At the GGA-PBEsol level, NbAlO₄ in No. 63 shows a V/N of 11.8 Å³ per atom.
At the SCAN level, A15 Cr₃Si shows a V/N of 11.1 Å³ per atom. In experiments on it, the volume is 11.81 Å³/atom (diffraction).
At the LDA level, Pt₃SSe₂Te₃ in No. 156 shows a V/N of 21.4 Å³ per atom.
At the MACE-MPA-0 (machine-learned potential) level, PdMn₂Hf₃ in No. 123 shows a V/N of 16.6 Å³ per atom.
At the r²SCAN level, tetragonal zircon VBiO₄ (-1.6% (100) biaxial strain) shows a V/N of 14.1 Å³ per atom. When unstrained VBiO4 (I41/amd) is measured, the volume is 14.63 Å³/atom (diffraction).
According to MACE-MPA-0 (machine-learned potential), Sn₃GaPt₂Ca₂ in No. 8 (external pressure of 0.5 GPa) has a V/N of 22.2 Å³ per atom.
According to GGA-PBEsol, Nb3MoRu2 in P4/mmm (+1% biaxial strain in the (001) plane) has a V/N of 15.9 Å³ per atom.
At the GGA-PBEsol level, Nb₉Zr in No. 123 shows a V/N of 17.9 Å³ per atom.
According to SevenNet-0 (machine-learned potential), Al (external pressure of 5 GPa) has a V/N of 15.6 Å³ per atom. In the lab, Al (Fm-3m) at ambient pressure shows a volume of 16.41 Å³/atom (diffraction).
According to SG4, TaCo₂Si₂ in No. 139 (+2.4% (100) biaxial strain) has a V/N of 12.7 Å³ per atom.
According to MS2, Zr₃Hf₃Y₄O₁₈ in No. 8 (external pressure of 7.5 GPa) has a V/N of 13.4 Å³ per atom.
According to GGA-PBEsol, ZnSn₂PbTe₄ in No. 25 has a V/N of 29.9 Å³ per atom.
At the r²SCAN level, GaAl4P4As in I-4 shows a V/N of 20.9 Å³ per atom.
At the HSE06+D3 level, CClF₃ in No. 36 (external pressure of 4 GPa) shows a V/N of 13.0 Å³ per atom.
According to MACE-MPA-0 (machine-learned potential), Ba₃S in No. 67 has a V/N of 44.4 Å³ per atom.
According to MACE-MPA-0+D3(BJ) (machine-learned potential), montroydite (HgO) in Pnma has a V/N of 16.9 Å³ per atom. Measurements on it find a volume of 16.07 Å³/atom (diffraction).
At the r²SCAN level, Mo₄Ti₃ in No. 139 (external pressure of 10 GPa) shows a V/N of 15.2 Å³ per atom.
According to LDA, Hf₃Te₂Se in No. 155 has a V/N of 20.9 Å³ per atom.
According to GGA-PBEsol, In₃Zr₂Hf₃ in No. 71 has a V/N of 21.3 Å³ per atom.
According to MACE-MPA-0 (machine-learned potential), Zr₄AsSe₅ in No. 12 (-1.2% (001) biaxial strain) has a V/N of 23.6 Å³ per atom.
According to r²SCAN, NiPt₂Rh₃ in No. 156 (remark: not the ground state) has a V/N of 14.1 Å³ per atom.
According to rigid-ion Morse (force field), GeSi3O8 in P2/m has a V/N of 8.6 Å³ per atom.
At the GGA-PBEsol level, Au₂Mo in No. 191 shows a V/N of 16.3 Å³ per atom.
According to rev-vdW-DF2, Sn3Si5C8 in P3m1 has a V/N of 13.3 Å³ per atom.